Simulation summary

Cl on the Se site in Y2CSe (P63/mmc) (sublattice concentration 1/8) was studied in HSE06, where its calculated maximum gap around the Fermi energy equals 0.538 eV and its calculated gap between the highest occupied and lowest unoccupied levels equals 0.000 eV.
Within LDA, InAl3N4 (P21) is found to have a calculated maximum gap around the Fermi energy of 2.731 eV and a calculated gap between the highest occupied and lowest unoccupied levels of 2.731 eV.
Within r2SCAN+rVV10, PbCdSeTe (P1) is found to have a calculated maximum gap around the Fermi energy of 0.596 eV and a calculated gap between the highest occupied and lowest unoccupied levels of 0.596 eV.
Within LDA, MgI2 (P3m1) is found to have a calculated maximum gap around the Fermi energy of 3.271 eV and a calculated gap between the highest occupied and lowest unoccupied levels of 3.271 eV.
O on the N site (site 3 of 3) in B3N2P (C222) (sublattice concentration 1/8) was studied in HSE06, where its calculated maximum gap around the Fermi energy equals 1.575 eV, its calculated gap between the highest occupied and lowest unoccupied levels equals 1.575 eV, its total spin moment ms of the cell equals 1 Bohr magnetons and its highest spin moment of any atom equals 0.182 Bohr magnetons.
Sb on the Se site in HfSeH2 (R3m) (sublattice concentration 1/16) was studied in HSE06, where its calculated maximum gap around the Fermi energy equals 0.902 eV and its calculated gap between the highest occupied and lowest unoccupied levels equals 0.000 eV.
A neutral S vacancy (site 2 of 5) in Ga8Se3S5 (P1) (32-atom cell) was studied in TASK, where its calculated maximum gap around the Fermi energy equals 0.872 eV and its calculated gap between the highest occupied and lowest unoccupied levels equals 0.872 eV.
Co on the Fe site in Cs2RbFeF6 (Fm-3m) (sublattice concentration 1/4) was studied in GGA-PBEsol, where its calculated maximum gap around the Fermi energy equals 1.150 eV and its calculated gap between the highest occupied and lowest unoccupied levels equals 0.000 eV.
Sb substituting for P (next to 3 B) in Al2B3P4As (R3m) (1 in 16) was studied in GW (G0W0 from r2SCAN), where its calculated maximum gap around the Fermi energy equals 1.345 eV and its calculated gap between the highest occupied and lowest unoccupied levels equals 1.345 eV.
Within B3PW91, Mg3Ga2Si3N8 (P-4) is found to have a calculated maximum gap around the Fermi energy of 4.618 eV and a calculated gap between the highest occupied and lowest unoccupied levels of 4.618 eV.
TbAl3B4O12 (R32) was studied in B3LYP (remark: doubtful), where its calculated maximum gap around the Fermi energy equals 5.856 eV.
GeBi2Te4 (R-3m) was studied in HISS, where its calculated maximum gap around the Fermi energy equals 1.129 eV and its calculated gap between the highest occupied and lowest unoccupied levels equals 1.129 eV. In the lab, it shows a band gap of 0.23 eV.
Within LDA, Sc on the Ta site in baddeleyite-type TaNO (sublattice concentration 1/8) is found to have a calculated maximum gap around the Fermi energy of 1.789 eV and a calculated gap between the highest occupied and lowest unoccupied levels of 0.000 eV. In experiments on undoped TaNO (P21/c), the band gap is 2.5 eV.
Y2C3N6 (C2/m) was studied in HSE12, where its calculated maximum gap around the Fermi energy equals 3.993 eV and its calculated gap between the highest occupied and lowest unoccupied levels equals 3.993 eV.
A neutral Zn-on-Cd antisite defect in CdZn3Se4 (Pmm2) (32-site supercell) was studied in r²SCAN, where its calculated maximum gap around the Fermi energy equals 1.555 eV and its calculated gap between the highest occupied and lowest unoccupied levels equals 1.555 eV. As measured, CdZn3Se4 (alloy, F-43m) has a band gap of 2.46 eV (film, 15 K, photoluminescence).
Within HSEsol+SOC, Cu2HgSiSe4 (Pmn21) is found to have a calculated maximum gap around the Fermi energy of 1.071 eV and a calculated gap between the highest occupied and lowest unoccupied levels of 1.071 eV.
Within GGA-PBEsol, P substituting for O in zircon-type LuVO4 (I41/amd) (12.5% P) (remark: doubtful) is found to have a calculated maximum gap around the Fermi energy of 0.456 eV. Experimentally, undoped LuVO4 (I41/amd) has a band gap of 3.76 eV (optical absorption).
K2H2VOF5 (C2/c) was studied in r²SCAN (remark: doubtful), where its calculated maximum gap around the Fermi energy equals 3.618 eV.
Ba on the Sr site in perovskite SrSnO3 (Pnma) (sublattice concentration 1/8) was studied in GGA-PBEsol, where its calculated maximum gap around the Fermi energy equals 1.885 eV and its calculated gap between the highest occupied and lowest unoccupied levels equals 1.885 eV. Experiment gives undoped SrSnO3 (orthorhombic, Pnma) an optical gap of 3.88 eV (powder, UV-Vis reflectance).
Within HSE06, a free-standing 2D crystal of Mo4S5Se2Te is found to have a calculated maximum gap around the Fermi energy of 2.058 eV and a calculated gap between the highest occupied and lowest unoccupied levels of 2.058 eV.
A neutral B-site vacancy in Al3BP2As2 (Pmm2) (72-site supercell) was studied in r2SCAN+D4, where its calculated maximum gap around the Fermi energy equals 0.810 eV and its calculated gap between the highest occupied and lowest unoccupied levels equals 0.000 eV.
Ga substituting for Zn in Hg3Zn2Te5 (Cm) (1 in 6) was studied in HSE06, where its calculated maximum gap around the Fermi energy equals 0.405 eV and its calculated gap between the highest occupied and lowest unoccupied levels equals 0.000 eV.
Al3B2P4As (Cm) was studied in B3LYP, where its calculated maximum gap around the Fermi energy equals 2.048 eV and its calculated gap between the highest occupied and lowest unoccupied levels equals 2.048 eV.
Within r²SCAN, a neutral H interstitial defect in MgCd2ZnSe4 (Pm) (32-site supercell) is found to have a calculated maximum gap around the Fermi energy of 0.925 eV and a calculated gap between the highest occupied and lowest unoccupied levels of 0.297 eV.
Within SOGGA11-X, Ge on the Te site in BeTe (F-43m) (sublattice concentration 1/27) is found to have a calculated maximum gap around the Fermi energy of 1.748 eV, a total spin moment ms of the cell of 2 Bohr magnetons and a highest spin moment of any atom of 0.523 Bohr magnetons. When undoped BeTe (zinc blende, F-43m) is measured, the band gap is 2.8 eV (300 K, indirect, optical reflection).
A neutral O-site vacancy (site 3 of 6) in MgZnSn3O8 (Cm) (26-site supercell) was studied in PBE0, where its calculated maximum gap around the Fermi energy equals 3.193 eV and its calculated gap between the highest occupied and lowest unoccupied levels equals 3.193 eV.
Within HSE06, a neutral Te-site vacancy (site 3 of 3) in HgZnSTe (P3m1) (36-site supercell) is found to have a calculated maximum gap around the Fermi energy of 1.247 eV and a calculated gap between the highest occupied and lowest unoccupied levels of 1.247 eV.
Within LAK, Ba2Zn2PAsO (Cm) is found to have a calculated maximum gap around the Fermi energy of 1.300 eV and a calculated gap between the highest occupied and lowest unoccupied levels of 1.300 eV.
BaHgSnS4 (Ama2) was studied in PBE0, where its calculated maximum gap around the Fermi energy equals 3.688 eV and its calculated gap between the highest occupied and lowest unoccupied levels equals 3.688 eV. When it is measured, the band gap is 2.77 eV (powder).
Within r2SCAN0, InGaAlSb3 (Cm) is found to have a calculated maximum gap around the Fermi energy of 1.932 eV and a calculated gap between the highest occupied and lowest unoccupied levels of 1.932 eV.
Within optB88-vdW, Sb2Se2Te (R3m) is found to have a calculated maximum gap around the Fermi energy of 0.276 eV and a calculated gap between the highest occupied and lowest unoccupied levels of 0.276 eV.
C substituting for P (next to 1 Al and 3 Ga) in Ga2Al2NP3 (P3m1) (16.7% C) was studied in HISS, where its calculated maximum gap around the Fermi energy equals 0.233 eV and its calculated gap between the highest occupied and lowest unoccupied levels equals 0.000 eV.